{"compound": "LiRh2Sn", "space_group": "Fm-3m", "method": "PBEsol", "volume per atom [A^3/atom]": 14.3}
{"compound": "Au5Ag6Sn3", "space_group": "P3m1", "method": "SevenNet-0 (machine-learned potential)", "remark": "without LO-TO splitting", "highest-frequency Γ mode without LO–TO splitting [cm-1]": 149}
{"compound": "CaC2-type BaO2", "method": "WC", "volume per atom [A^3/atom]": 16.3, "measured": "volume 16.52 Å³/atom (diffraction)"}
{"compound": "hexagonal GaP", "space_group": "P-6m2", "method": "MS2", "ΔEf [eV/atom]": 0.15, "measured": "GaP (cubic, F-43m): formation enthalpy -102.5 kJ/mol, or -0.5312 eV/atom (298 K)"}
{"compound": "cubic Na2TaNbO6", "space_group": "Fm-3m", "method": "MACE-MPA-0 (machine-learned potential)", "GH [GPa]": 99.46, "VRH Young's modulus [GPa]": 252.5, "C11 [GPa]": 393.9, "C12 [GPa]": 76.89, "C44 [GPa]": 72.14, "Hill-averaged Poisson ratio": 0.270}
{"compound": "trigonal BeZnO2", "space_group": "P3m1", "system": "biaxial ε∥ = -1.5%, (0001) plane", "method": "PBE0@PBE", "calculated minimum direct band gap [eV]": 4.614}
{"compound": "monoclinic TaNbO5", "space_group": "P2/m", "system": "biaxial ε∥ = +0.75%, (001) plane", "method": "PBE", "remark": "doubtful", "hole eff. mass (directional harmonic avg.) [m₀]": 5.774}
{"compound": "tetragonal Ta3VS10", "space_group": "P4mm", "system": "at p = 1 GPa", "method": "vdW-DF-cx", "net spin moment [μ_B/atom]": 0.05}
{"compound": "monoclinic HfMoCN", "space_group": "Pm", "system": "biaxial ε∥ = +1%, (001) plane", "method": "PBEsol", "lattice constant a [Å]": 5.314, "lattice parameter b [Å]": 5.869, "lattice constant c [Å]": 5.255, "density [g cm⁻³]": 10.57, "average distance from each atom to its closest neighbor [Å]": 2.086, "minimum distance from Hf to its nearest neighbors [Å]": 2.091}
{"compound": "L12 Pt3Mn", "space_group": "Pm-3m", "system": "NM calculation", "method": "revPBE", "remark": "doubtful: it includes the strain energy of another functional's geometry", "total energy relative to the ferromagnetically initialized calculation [meV per Mn atom]": 1612}
{"compound": "hexagonal WMoO4", "space_group": "P-6m2", "system": "biaxial ε∥ = -1%, (0001) plane", "method": "PBE+D3(BJ)", "strain perpendicular to the (0001) plane [%]": 0.343}
{"compound": "Sc2YLuO6", "space_group": "P3m1", "method": "SevenNet-l3i5 (machine-learned potential)", "remark": "without LO-TO splitting", "highest-frequency Γ mode without LO–TO splitting [cm-1]": 588}
{"compound": "monoclinic Ni3Cu3Sn2", "space_group": "Pm", "system": "[100] axis strained uniaxially by -2%", "method": "LDA", "volume per atom [A^3/atom]": 12.6}
{"compound": "MnBr2", "system": "ultrathin sheet, isotropic in-plane strain of +0.5%", "method": "r2SCAN", "ionization potential (IP) [eV]": 6.57}
{"compound": "tetragonal Ba2O3", "space_group": "I4_1md", "method": "PBE+D3", "remark": "without LO-TO splitting", "highest-frequency Γ mode without LO–TO splitting [cm-1]": 845}
{"compound": "V3Sb2", "space_group": "R-3m", "system": "-1% biaxial strain in the (0001) plane", "method": "r2SCAN", "electronic DOS in a window of about ±0.2 eV centered on the Fermi energy [states/eV per atom]": 0.758, "strain energy [meV atom⁻¹]": 3.442, "average in-plane stress (tensile positive) [GPa]": -3.154}
{"compound": "orthorhombic InGa3As2Sb2", "space_group": "Cmm2", "system": "biaxial ε∥ = +2%, (001) plane", "method": "SevenNet-0 (machine-learned potential)", "strain energy [meV atom⁻¹]": 3.983, "average in-plane stress (tensile positive) [GPa]": 1.120}
{"compound": "rhombohedral Ge3Sn", "space_group": "R3m", "method": "PBE", "lattice constant a [Å]": 4.238, "lattice constant c [Å]": 20.80, "density [g cm⁻³]": 5.184, "average distance from each atom to its closest neighbor [Å]": 2.548}
{"compound": "cubic Ba2TiSnO6", "space_group": "Fm-3m", "method": "LAK", "volume per atom [A^3/atom]": 13.8}
{"compound": "trigonal In2Ga2Se3Te", "space_group": "P3m1", "method": "PBE+D3(BJ)", "GH [GPa]": 16.30, "VRH Young's modulus [GPa]": 40.89, "C11 [GPa]": 70.08, "C12 [GPa]": 20.90, "C13 [GPa]": 12.81}
{"compound": "tetragonal Pb2CuMgO4", "space_group": "P4/mmm", "method": "LDA", "electronic DOS in a window of about ±0.2 eV centered on the Fermi energy [states/eV per atom]": 0.206}
{"compound": "tetragonal Li2BiH5", "space_group": "I4/m", "method": "AM05", "remark": "without LO-TO splitting", "highest-frequency Γ mode without LO–TO splitting [cm-1]": 1482}
{"compound": "trigonal SnReSe4", "space_group": "P3m1", "system": "in the SnReS4 lattice", "method": "PBE", "electronic DOS in a window of about ±0.2 eV centered on the Fermi energy [states/eV per atom]": 0.577, "spin polarization ratio near the Fermi energy [%]": 67.34, "maximum atom-resolved spin moment [μB]": 0.865}
{"compound": "B2 NiMn", "method": "PET-OMat-S (machine-learned potential)", "volume per atom [A^3/atom]": 12.4, "measured": "volume 13.23 Å³/atom (diffraction)"}